DFT results

MACE-MPA-0+D3(BJ) (machine-learned potential) predicts that Lu2SO2 [Ima2] has a volume of 16.1 Å³ per atom. PBE gives Ti2TaVO8 [P1] a volume of 11.0 Å³ per atom. Measurements on AlSb (F-43m) find a volume of 28.86 Å³/atom (diffraction). PBEsol gives cubic AlSb a volume of 29.2 Å³ per atom. When Nb (Im-3m) is measured, the volume is 17.98 Å³/atom (diffraction). EAM (force field) gives body-centered cubic Nb a volume of 18.1 Å³ per atom. PBE gives MoW5CoIr [Pmm2] a volume of 15.4 Å³ per atom. PBE+D3 gives CaCdC2O6 [R-3] a volume of 12.2 Å³ per atom. PBEsol predicts that ordered Ta0.5Nb0.5S4 [P422] has a volume of 18.2 Å³ per atom. PET-OMat-S (machine-learned potential) gives TiVCo2Si2 [P21/m] a volume of 12.5 Å³ per atom. PW91 predicts that Zr2CN [P4/mmm] has a volume of 12.6 Å³ per atom. As measured, AlH3 (Pnnm) has a volume of 9.52 Å³/atom (293 K, diffraction). PBEsol gives gamma-AlH3 a volume of 9.5 Å³ per atom. PET-OMAD-S (machine-learned potential) gives Al3NPSb [Cm] a volume of 18.3 Å³ per atom. SevenNet-l3i5 (machine-learned potential) gives ordered Si0.5Sn0.5 [P-6m2] a volume of 28.2 Å³ per atom.